Computed values

| Crystal | Space group | Method | Remark | ε(0) | lab value |
|---|---|---|---|---|---|
| columbite-type MgNb₂O₆ | - | revPBE | - | 26.0 | static permittivity = 21.4 (ceramic, microwave frequency) |
| brown phase BaCuNd₂O₅ | - | revPBE | - | 30.0 | static permittivity = 17.6 (ceramic, microwave frequency (GHz)) |
| 3C-SiC | F-43m | r²SCANh | - | 9.5 | static permittivity = 9.7 (3C, 300 K) |
| Ba₂NbO₆Tb | I4/m | RPBE | - | 73.0 | Ba(Tb0.5Nb0.5)O3 (alloy, perovskite): static permittivity = 39 (ceramic, at microwave frequencies) |
| Sr2CuO2Br2 | I4/mmm | PBEsol+U | on the crystal relaxed again in that, with a U of 7 eV on Cu | 10.5 | - |
| Cr₂O₃ | R3̄c | DFT-LDA | - | 20.3 | static permittivity = 11.9 |
| delafossite AlCuO₂ | R3̄m | r²SCAN+D4 | - | 9.0 | static permittivity = 5.5 (single crystal, along c, polarized infrared reflectance) |
| rutile F₂Mn | P4₂/mnm | revPBE | - | 9.9 | - |